| Compound | Symmetry | Case | Method | Result | observed |
|---|---|---|---|---|---|
| NbGaN2 | P3m1, no. 156 | - | PET-MAD-S 1.6 (machine-learned potential) | volume per atom 12.3 Å³/atom | - |
| fluorite-type PtAl2 | Fm-3m | -2.4% uniaxial strain along [001] | DFT (LDA) | volume per atom 16.7 Å³/atom | unstrained PtAl2 (Fm-3m): volume = 17.20 Å³/atom (diffraction) |
| Sr2MgCu | P4mm | - | hybrid DFT (HSE06) | volume per atom 32.6 Å³/atom | - |
| BeCd3S2Se2 | R3m, no. 160 | -0.5% isotropic strain within the (10-10) plane | PET-MAD-S 1.6 (machine-learned potential) | volume per atom 24.0 Å³/atom | - |
| PdSn2 | Fm-3m | -3% uniaxial strain along [001] | DFT (r2SCAN) | volume per atom 22.5 Å³/atom | unstrained PdSn2 (I41/acd): volume = 21.37 Å³/atom (diffraction) |
| TiNbP2 | P-3m1, no. 164 | - | hybrid DFT (HSE06) | electronic density of states near the Fermi level (within about 0.2 eV) 0.551 states/eV per atom; mean magnitude of the group velocity on the Fermi surface 3.875 10⁵ m/s; shear modulus (VRH average) 108.7 GPa; isotropic Young's modulus in the Voigt–Reuss–Hill (VRH) scheme 269.4 GPa; elastic stiffness c11 252.8 GPa; elastic stiffness c12 75.00 GPa | - |
| TiV3C2N2 | I4/mmm, no. 139 | at the lattice parameters of TiNb3C2N2 | DFT (r2SCAN) | electronic density of states near the Fermi level (within about 0.2 eV) 0.810 states/eV per atom | - |
| CdInSbTe | R3m, no. 160 | - | hybrid DFT (HSE06) | volume per atom 35.3 Å³/atom | - |